First-principles data

With rev-vdW-DF2, we obtain for Sn2Ag (space group Pnnm) a theoretical electronic band gap of 0.00 eV. Calculations on Hf3S3SeTe2 (space group P31m) (shear strain of +2.25% between the [11-20] and [0001] directions) with r²SCAN+D3(BJ) yield a total energy per atom referenced to zero strain of 0.362 meV atom⁻¹ and a stress in shear of 0.193 GPa. Calculations on Mn7TiGe4 (space group C2/m) with PBEsol+DMFT yield a largest persistent d-electron local moment in the paramagnet of 2.569 μB and a max. instantaneous d moment of 2.975 μB. Calculations on Ga2SeTe2 (space group Cc) ((010) plane strained biaxially by -1%) with r²SCAN yield a lowest ω_opt(Γ) (< 0 if imaginary) of 42.06 cm⁻¹, an average high-frequency dielectric constant of 8.061 and a directionally averaged long-wavelength refractive index of 2.839. With r²SCAN, we obtain for TaW5Rh2 (space group P-4m2) a density of electronic states g(E) within roughly 0.2 eV on either side of the Fermi level of 1.016 states/eV per atom. Experimentally, Nb3CuO8 (P21/c) has a volume of 11.67 Å³/atom (diffraction). With r²SCAN, we obtain for Nb3CuO8 (space group C2/c) a mean atomic volume of 11.6 A^3/atom. With HSE06, we obtain for ordered Sn0.5Si0.5O2 (space group I-4) ((001) plane strained biaxially by +1.5%) a theoretical electronic band gap of 5.24 eV. Calculations on AlInBaGe2 (space group P3m1) with HSE06 yield an E_f of -0.39 eV atom⁻¹. Calculations on Al3Rh2Ir (space group Cmmm) with optB86b-vdW yield a mean atomic volume of 13.4 A^3/atom. Calculations on ordered MgS0.2Se0.8 (space group I4/mmm) with PBEsol yield a mean atomic volume of 19.7 A^3/atom. Calculations on CuAg2Mo2 (space group I4mm) (12 GPa) with PET-OMat-S (machine-learned potential) yield a mean atomic volume of 14.5 A^3/atom. Calculations on PbBaBO3Br (space group P3) ((0001) plane strained biaxially by -2.4%) with r²SCAN-L yield a theoretical smallest valence-to-conduction band gap at the same k-point of 4.098 eV. With vdW-DF-cx, we obtain for Pt2SnHfSe8 (space group P2/m) (+2.4% uniaxial deformation along [100]) a theoretical electronic band gap of 0.00 eV. With HSEsol, we obtain for Pt5Ti (space group Cmmm) a mean atomic volume of 14.7 A^3/atom. Calculations on InAsO4 (space group Cmcm) with HSE06 yield a lowest ω_opt(Γ) (< 0 if imaginary) of 93.05 cm⁻¹. Calculations on ordered Sc0.5In0.5N (space group Pmmn) with PBEsol yield a transverse elastic wave velocity in the polycrystal of 4.162 km s⁻¹ and a Debye temperature from elastic constants of 604.1 K. With PBEsol, we obtain for Hf2MgC (space group R3m) a theoretical electronic band gap of 0.00 eV. With PET-OMAD-S+D3(BJ) (machine-learned potential), we obtain for Na3TeF (space group Pm-3m) a κl,avg (300 K) of 2.063 W/(m·K) and an orientation-averaged phonon thermal conductivity at 300 K for isotopically pure material of 2.076 W/(m·K). With r²SCAN, we obtain for ScBN2 (space group R3m) a theoretical density of 3.506 g/cm^3, an average distance from each atom to its closest neighbor of 1.723 Å, an a-axis lattice constant of 3.000 Å, a unit cell dimension c of 30.54 Å and a mean distance d_avg of the 4 nearest atoms from the B site of 1.734 Å. Calculations on Ti5Rh (space group P4/mmm) with PBEsol yield a lowest ω_opt(Γ) (< 0 if imaginary) of 112.9 cm⁻¹, an ab-plane electron-phonon resistivity at 300 K of 49.99 uOhm cm, a ρph(300 K) along c of 189.5 uOhm cm, an electron-phonon coupling strength λ of 1.252 and a conduction-electron mean free path at 300 K of 1.566 nm. Calculations on L10 CuAu (space group P4/mmm) (-1% uniaxial deformation along [110]) with rVV10+SOC yield a density of electronic states g(E) within roughly 0.2 eV on either side of the Fermi level of 0.322 states/eV per atom, a Fermi velocity averaged over the Fermi surface of 8.803 10⁵ m/s, a total energy per atom referenced to zero strain of 0.288 meV atom⁻¹ and a uniaxial tensile stress (negative in compression) of -0.567 GPa. Calculations on NaSbO2 (space group C2/c) with HSE06 yield a theoretical smallest valence-to-conduction band gap at the same k-point of 2.332 eV. With LDA, we obtain for Al3P2As (space group Imm2) (remark: without LO-TO splitting) a highest Γ-point phonon frequency of 437 cm⁻¹. Calculations on RhBiBr6 (space group C2) with rVV10 (remark: doubtful) yield a harmonic mean of the directional hole effective masses of 2.208 m_e.